With SevenNet-l3i5 (machine-learned potential), we obtain for Pb6SeTe5 (P-3m1) (under uniaxial strain of +1% in the [11-20] direction) a strain energy per atom of 0.432 meV per atom and a tension-positive uniaxial stress of 0.402 GPa. Calculations on GeSi2 (P3m1) (under uniaxial strain of -1% in the [0001] direction) with PBEsol yield an average strain perpendicular to the loading direction of 0.181 %. With PBE, we obtain for Y2PdInSi4 (P4/mmm) (remark: without LO-TO splitting) a maximum zone-center phonon frequency (no LO-TO splitting) of 290 cm^-1. Calculations on YAgCs2Cl6 (Fm-3m) (+2% (001) biaxial strain) with PBEsol yield an atomic volume of 30.1 Å³ per atom. With r²SCAN, we obtain for Ge8Se3Te5 (Cm) (-1.5% (001) biaxial strain) a strain energy per atom of 2.204 meV per atom and an average in-plane stress (tensile positive) of -0.820 GPa. Calculations on antifluorite potassium telluride (-1% (110) biaxial strain) with PBE0@PBE yield a calculated bandgap energy of 3.56 eV. With PET-OMAD-S (machine-learned potential), we obtain for Cu6TaNbS8 (P-42m) a K0 of 42 GPa. Calculations on calcite-type strontium carbonate (under uniaxial strain of -1.5% in the [1-100] direction) with SevenNet-l3i5+D3(BJ) (machine-learned potential) yield an atomic volume of 14.5 Å³ per atom. As measured, unstrained SrCO3 (Pnma) has a volume of 12.76 Å³/atom (diffraction). With HSE06, we obtain for a sheet of MoS2 (+1% uniaxial strain in its plane, at right angles to a shortest lattice vector) a calculated minimum direct band gap of 2.101 eV. With PBE, we obtain for Al3GaP2As2 (Pm) (+2% (001) biaxial strain) a lowest zone-center optical phonon frequency (negative if imaginary) of 87.48 cm^-1, a mean clamped-ion dielectric constant of 9.835 and a directionally averaged long-wavelength refractive index of 3.136. With PBE, we obtain for NiPtFe6 (P4/mmm) a magnetic moment of 2.12 μ_B/atom. With PBE, we obtain for L11 CuNi a density of states N(E) averaged over approximately EF ± 0.2 eV of 0.843 states/eV per atom and an average Fermi velocity of 3.528 10⁵ m/s. With PBE, we obtain for yttrium orthoaluminate perovskite a total-energy difference E − E_R-3c of -28.99 meV per atom. Calculations on Sn8Pd3Au5 (P-3m1) with r²SCAN (remark: doubtful: it includes the strain energy of another functional's geometry) yield a formation energy from the elements of -0.30 eV per atom. With PBE, we obtain for a sheet of WMoS4 (+0.75% biaxial strain in its plane) a strain energy per atom of 1.540 meV per atom and a mean in-plane stress (σxx + σyy)/2 (negative in compression) of 1.238 N/m. With PBEsol, we obtain for a 2D sheet of Sb2SeTe2 (under an in-plane biaxial strain of +1.6%) (remark: doubtful) a CBM depth below vacuum of 4.39 eV. Calculations on TaSi7C8 (P3m1) with PBE yield a density of states N(E) averaged over approximately EF ± 0.4 eV of 0.140 states/eV per atom. With BLYP, we obtain for W3Si (P42/nbc) (remark: doubtful: it includes the strain energy of another functional's geometry) a formation energy from the elements of 0.11 eV per atom. Calculations on CdAl2SnO6 (P-3m1) (-0.75% biaxial strain in the (0001) plane) with rev-vdW-DF2 yield a lowest zone-center optical phonon frequency (negative if imaginary) of 51.88 cm^-1. Calculations on In2GaP3 (I-4m2) (-3% biaxial strain in the (110) plane) with rVV10 yield a harmonic mean of the directional hole effective masses of 0.150 m₀. Calculations on a 2D sheet of Bi4Sb2Te9 with r2SCAN+D3(BJ) yield a calculated minimum direct band gap of 1.277 eV. With PBEsol, we obtain for β-magnesium chloride (+1.5% (0001) biaxial strain) a harmonic mean of the directional hole effective masses of 1.274 m₀. Calculations on Al3InN3As (P3m1) with optB88-vdW yield an atomic volume of 14.9 Å³ per atom. With rigid-ion Morse (force field), we obtain for CaTiO3 (calcium titanate) (R3m) (remark: doubtful) an atomic volume of 11.4 Å³ per atom. As measured, CaTiO3 (Pnma) has a volume of 11.18 Å³/atom (diffraction).